Calculated properties

With r2SCAN, we obtain for lithium orthoantimonate (Li3SbO4) (space group P2/c) a mass density of 4.55 g cm⁻³, an energy above the lowest-energy combination of other phases of -42 meV/atom and a cohesive energy E_c of 4.35 eV atom⁻¹.
With r2SCAN+rVV10, we obtain for NaCs2SbBr6 (space group Fm-3m) a ΔH_f of -1.5 eV atom⁻¹.
With r2SCAN, we obtain for Ir2Ta (space group Cmcm) a ΔH_f of -0.5 eV atom⁻¹.
Calculations on tetradymite Bi2Te2S (temperature: 300) with HSE06+D3 yield a fraction of the scattering of heat-carrying phonons arising from four-phonon (4ph) processes in an HSE06 Boltzmann transport calculation at 300 K of 10.1 % and a phonon MFP at 50% of cumulative κ_L at 300 K from the HSE06 Boltzmann transport equation of 20.4 nm.
With r2SCAN+U, we obtain for orthorhombic vanadium(III) phosphate (space group Cmcm) a V/N of 11 Å3/atom. Experiment gives VPO4 (Cmcm) a volume of 10.65 Å³/atom (diffraction).
Calculations on chalcopyrite silver aluminum telluride with r2SCAN+rVV10 yield a highest principal lattice thermal conductivity (LTC) at 300 K from an r2SCAN phonon BTE calculation of 1.58 W m-1 K-1.
With HSE06+D3, of the electrons alone, at long wavelengths, we obtain for CuPt-ordered GaAlAs2 (space group R3m) a birefringence of 0.008 and a RI of 3.033.
Calculations on Cr4InNiSe8 (space group F-43m) with r2SCAN yield a mass density of 5.66 g cm⁻³, an energy above the lowest-energy combination of other phases of -8 meV/atom and a cohesive energy E_c of 3.70 eV atom⁻¹.
With TASK, we obtain for Sc2TeO6 (space group P321) a computed TASK band gap indirectness (E_dir − E_g) of 0.11 eV.
Calculations on ZnCa3O (space group Cmcm) with r2SCAN yield a ΔH_f of -1.3 eV atom⁻¹.
With AMSET without the carriers' screening of phonons (r2SCAN's bands fitted to HSE06's, with spin-orbit coupling), we obtain for La2GeCl2 (space group R-3m) (temperature: 900, bands: hse06, carriers: holes, doping: 19) an AMSET-calculated hole mobility μ_h at 900 K of 2 cm²/Vs, a second-best-axis μ_p at 900 K computed with AMSET of 2 cm²/Vs, a relative contribution of polar optical phonons to hole scattering in the pure crystal at 900 K of 89 %, an inverse hole lifetime due to polar phonons in the impurity-free crystal at 900 K of 562.6 per ps, a hole mobility at p = 10¹⁹ cm⁻³ and 900 K (AMSET) of 2 cm²/Vs and a σ (p = 10¹⁹ cm⁻³, 900 K, AMSET) of 7 S/cm.
Calculations on Ba2PdAs2O8 (space group C2/m) (start: r²SCAN) with G₀W₀@r2SCAN yield a smallest direct quasiparticle gap from G0W0 on top of r2SCAN of 4.36 eV and a ΔE_g (direct minus fundamental, G0W0 from r²SCAN) of 0.00 eV.